DFT results

AM05 predicts that Li$_{2}$IrIn (F$\bar{4}$3m) has a volume of 15.0 Å3/atom. Experiment gives Li2IrIn (Fm-3m) a volume of 17.01 Å³/atom (diffraction).

vdW-DF2 gives YAlN$_{2}$ (P3m1) a formation energy of -1.62 eV per atom.

r2SCAN+rVV10 predicts that tetragonal Fe$_{2}$B (I4/mcm) (external pressure of 4 GPa) has a net magnetic moment μ of 1.52 μB per atom. Experimentally, Fe2B (Al2Cu type, I4/mcm) at ambient pressure has a saturation moment per atom of 1.28 μB (bulk magnetic measurements).

PET-MAD-S 1.6+D3(BJ) (machine-learned potential) predicts that ordered In$_{0.5}$Ga$_{1.5}$Se$_{2}$Te (Cm) has a volume of 28.0 Å3/atom.

MACE-MPA-0 (machine-learned potential) predicts that ordered Ba$_{5}$In$_{0.5}$Ga$_{0.5}$ (I4/mmm) has a formation energy of -0.12 eV per atom.

HSE06 predicts that ZrZn2Si (P4/mmm) (on the lattice of TiZn2Si) has a D(E) averaged from about 0.2 eV below to about 0.2 eV above E$_{F}$ of 0.178 states/eV per atom and a Fermi velocity averaged over the Fermi surface of 10.40 10⁵ m/s.

optB86b-vdW gives CoAuIn$_{3}$ (P3m1) (external pressure of 6 GPa) a D(E) averaged from about 0.2 eV below to about 0.2 eV above E$_{F}$ of 0.335 states/eV per atom.

LDA predicts that Sn5Se7 (C2/m) has a volume of 25.5 Å3/atom.

HSE06 gives B20 FeSi a calculated minimum direct energy gap of 1.523 eV. Experiment gives it a smallest direct gap of 0.07 eV (cubic FeSi (B20), single crystal, 7 K, spectroscopic ellipsometry).

LDA gives Pb$_{4}$CGe$_{3}$ (P3m1) (remark: without LO-TO splitting) a highest Γ-point phonon frequency of 489 cm⁻¹.

rVV10 predicts that NiSc$_{2}$S$_{4}$ (C2/m) (remark: not the ground state) has a directional harmonic mean hole mass ⟨1/m$_{h}$*⟩⁻¹ of 0.955 m_0, a Voigt–Reuss–Hill shear modulus of 25.35 GPa, an E$_{VRH}$ of 64.83 GPa, a highest Γ-point phonon frequency of the simulation cell of 350.5 cm⁻¹, a largest local spin magnetic moment μ$_{spin}$ of 1.287 μ_B and an isotropic Poisson ratio (VRH) of 0.279.

HSE06 gives Co$_{2}$AlSi (Fm$\bar{3}$m) (ε$_{biax}$ = -0.8% in the (110) plane) a min. optical phonon freq. at Γ (imag. as negative) of 258.0 cm⁻¹.

PBEsol gives ordered GaSb$_{0.75}$P$_{0.25}$ (P$\bar{4}$3m) (-3% strain applied along the [111] axis) a D(E) averaged from about 0.2 eV below to about 0.2 eV above E$_{F}$ of 0.036 states/eV per atom, a total energy per atom referenced to zero strain of 7.566 meV/atom and a uniaxial tensile stress (negative in compression) of -3.082 GPa.

r2SCAN gives NaRa$_{2}$O$_{6}$Cl (Fm$\bar{3}$m) (remark: without LO-TO splitting) a highest Γ-point phonon frequency of 636 cm⁻¹.

r2SCAN gives Al$_{2}$CS (I$\bar{4}$2d) (remark: without LO-TO splitting) a highest Γ-point phonon frequency of 772 cm⁻¹.

PBEsol predicts that SiC (Imm2) (+3% equibiaxial strain in (001), other strain components zero) (remark: doubtful: the gap is so narrow that the bands may be crossed or inverted) has a calculated minimum direct energy gap of 1.395 eV. Experimentally, unstrained SiC (3C, F-43m) has a smallest direct gap of 6.0 eV (298 K).

r2SCAN gives ordered In$_{0.6}$Al$_{0.4}$P$_{0.4}$As$_{0.6}$ (R3m) a CBM effective mass of 0.09 m_0.

r2SCAN+rVV10 predicts that VMnIrNi (Pmmm) (+2% [100] uniaxial strain, lateral dimensions fixed) (remark: doubtful) has a D(E) averaged from about 0.2 eV below to about 0.2 eV above E$_{F}$ of 0.773 states/eV per atom, a Fermi velocity averaged over the Fermi surface of 3.218 10⁵ m/s, a spin polarisation near the Fermi level of -40.72 %, a largest local spin magnetic moment μ$_{spin}$ of 3.435 μ_B, a total energy per atom referenced to zero strain of 4.290 meV/atom and a uniaxial tensile stress (negative in compression) of 5.301 GPa.

vdW-DF gives HfRuBr$_{6}$ (P$\bar{3}$1m) a C$_{44}$ of 4.27 GPa, a highest Γ-point phonon frequency of the simulation cell of 227.0 cm⁻¹ and an isotropic Poisson ratio (VRH) of 0.259.

vdW-DF-C09 predicts that ordered InTe$_{0.5}$Se$_{0.5}$ (Cm) has a mixing enthalpy with respect to R3m InSe and R3m InTe of 8.191 meV/atom.

r2SCAN gives Mg3HgTe4 (P-43m) (+3% uniaxial strain along [001], other dimensions held) a min. optical phonon freq. at Γ (imag. as negative) of 35.47 cm⁻¹.

HSE06 gives TiTa$_{2}$V$_{3}$N$_{6}$ (P3m1) a D(E) averaged from about 0.4 eV below to about 0.4 eV above E$_{F}$ of 0.206 states/eV per atom.

Stillinger-Weber (force field) predicts that ordered HgS$_{0.25}$Te$_{0.75}$ (R3m) (remark: without LO-TO splitting) has a highest Γ-point phonon frequency of 315 cm⁻¹.

HSE06+D3(BJ) gives MoSbBi (I4/mmm) (external pressure of 1 GPa) a calculated VBM–CBM gap of 0.00 eV.